Computed values

Formula; Space group; Case; Functional; Calculated band gap [eV]; measured
CaPd2Sn; Pmmn; (100) surface, 11.4 Å film; LDA; 0.00; -
SrRhGa3; I4mm; (100) surface, 8.7 Å film; HSEsol; 0.00; -
Pt2AgGa2(100) surface; P4/mbm; 11.1 Å film; HISS; 0.00; -
Y2ScZr3N6(010) surface; C2/m; 14.7 Å film; HISS+SOC; 0.00; -
NiSi; -; slab cut parallel to the (001) plane, about 8 Å thick, with Pt for the outermost Ni; HSE06; 0.00; -
Pd4AgSn; -; slab cut parallel to the (100) plane, about 8 Å thick (on the ordered crystal's own axes), with Au for the outermost Pd; HSE06; 0.00; -
SbTaO4; Cmc2_1; -; HSE06; 3.82; SbTaO4 (Pna21): band gap = 3.7 eV (powder, diffuse reflectance)
InAs(001) surface; P4_2/mnm; 10.8 Å film; HSEsol; 0.81; bulk InAs (cubic, F-43m): band gap = 0.35 eV (293 K)
CsGeSb; Cmc2_1; -; BEEF-vdW; 0.25; -
Pd7InSb2As2(100) surface; C2/m; 8.1 Å film; HSE06; 0.00; -
Sc2TiO5(001) surface; Cmcm; 20.0 Å film; HSE03; 4.69; -
FeRhNi2; I4/mmm; -; PBEsol+DMFT; 0.00; -